Nb1 Ni5 in F-43m, at 6 GPa by r2SCAN => volume 11 Å³/atom
Al3 Co1 Cu1 Pt1 in Pmm2 by HSE06 (remark: doubtful: it includes the strain energy of another functional's geometry) => energy of formation -0.3 eV/atom
FeTi2Ga2 in P4/mbm, +3% biaxial strain in the (001) plane, other dimensions held by PBEsol => mean distance to the nearest neighbour 2.537 Å, shortest distance from Ga to its first shell of neighbours 2.521 Å, longest distance from Ga to its first shell of neighbours 2.701 Å
C16H22Br6F2As2Sn in P-1 by optB86b-vdW => calculated band gap 1.6 eV
F6 Mo1 in P-31m by rev-vdW-DF2 => volume 14 Å³/atom; vs measured: F6 Mo1 (Pnma): volume 14.21 Å³/atom (diffraction)
Pt3 Zr1 in I4/mmm by HSE06 => calculated band gap 0.0 eV
C7H8O2Te in P-1 by HSE06+D3 => mean electron mass 2.44 m_e
Ag4 Al6 Ir1 Ni1 in P4mm by SevenNet-l3i5 (machine-learned potential) => bulk modulus 109 GPa
ordered W0.75Mo0.25O3 in I4mm by r2SCAN => energy of formation -2.2 eV/atom
Mo1 Se6 V2 in P-1, P-1 ordering by rVV10 => energy of formation -0.6 eV/atom
BaLi4P2 in R-3m by PET-OMat-S (machine-learned potential) => shear modulus (Hill average) 31.22 GPa, Young's modulus (Hill average) 73.84 GPa, elastic constant C11 87.19 GPa, elastic constant C12 17.64 GPa, elastic constant C13 11.44 GPa, elastic constant C33 93.48 GPa
Al1 Cd1 H5 in Immm by PET-MAD-S 1.6 (machine-learned potential) => lowest optical phonon at the zone centre (negative if imaginary) -91.12 cm⁻¹
Ge1 Mg1 N2 in Cm by HSE06 => calculated band gap 2.8 eV; vs measured: Ge1 Mg1 N2 (Pna21): band gap 4.28 eV (film, optical transmittance)
Cu7 Pt5 in Cm, +3% isotropic strain within the (001) plane by vdW-DF-C09 => density of states within about 0.4 eV of the Fermi level 0.651 states/eV per atom
VSTe in P2/m by LDA => calculated band gap 0.0 eV
Ag2 Co5 Cu1 in Cmmm by PBEsol => bulk modulus 185 GPa
C10 Hg1 Mn2 O10 in P-1, +4.5% isotropic strain within the (010) plane by rVV10 (remark: without LO-TO splitting) => top optical phonon 2047 cm-1
Si1 Ta8 in I4/mmm by HSE06 => density of states within about 0.2 eV of the Fermi level 0.609 states/eV per atom
Hf1 O2 Ti1 Zr2 in P1, at 3 GPa by HSE06 => calculated band gap 0.0 eV
Bi1 Ge1 Se2 Y4 in Imma, 46% unlike-species pairs, Imma ordering by GAM => density of states within about 0.4 eV of the Fermi level 0.305 states/eV per atom
P1 Ta1 in I41md, +1.6% [110] uniaxial strain by HSE06 => energy relative to the unstrained cell 5.135 meV/atom, uniaxial stress, positive in tension 6.565 GPa
Ni2 O7 Y2 in Fd-3m by HISS => volume 10 Å³/atom
ordered SnS1.2Te0.8 in P3m1, +0.8% isotropic strain within the (0001) plane by rev-vdW-DF2 (remark: doubtful) => energy relative to the unstrained cell 0.822 meV/atom
α-CF4, at 3 GPa by r2SCAN+D3(BJ) => calculated band gap 11.0 eV
As4 La2 Mn1 Ru3 in P-4m2 by SevenNet-0 (machine-learned potential) => shear modulus (Hill average) 19.01 GPa, Young's modulus (Hill average) 53.75 GPa, elastic constant C11 130.4 GPa, elastic constant C12 80.61 GPa, elastic constant C13 95.28 GPa, elastic constant C33 137.2 GPa
Cu3 V1 in P63/mmc by rev-vdW-DF2 (remark: not the ground state; doubtful: it includes the strain energy of another functional's geometry) => energy relative to the P4/mmm structure 145.9 meV/atom
Ba2 Cd2 Cu2 S5 in C2/m by SevenNet-0 (machine-learned potential) (remark: without LO-TO splitting) => top optical phonon 247 cm-1
Nb1 Si2 Zr2 in P4/mbm, -3.6% [110] uniaxial strain by MS2 => density of states within about 0.2 eV of the Fermi level 0.411 states/eV per atom
Cl1 H3 K2 Pd1 in Amm2 by r2SCAN => median energy of the optical transitions 6.943 eV
C15H7Cl2N4O2 in P21/c, at 2 GPa by rev-vdW-DF2 => hole mass (harmonic mean over directions) 0.840 m_e
RhCo3Ag3Cu in P-4m2, -2.25% biaxial strain in the (110) plane by PBEsol => volume 13 Å³/atom
Ir2CdGa in Fm-3m by PBEsol (remark: without LO-TO splitting) => top optical phonon 211 cm-1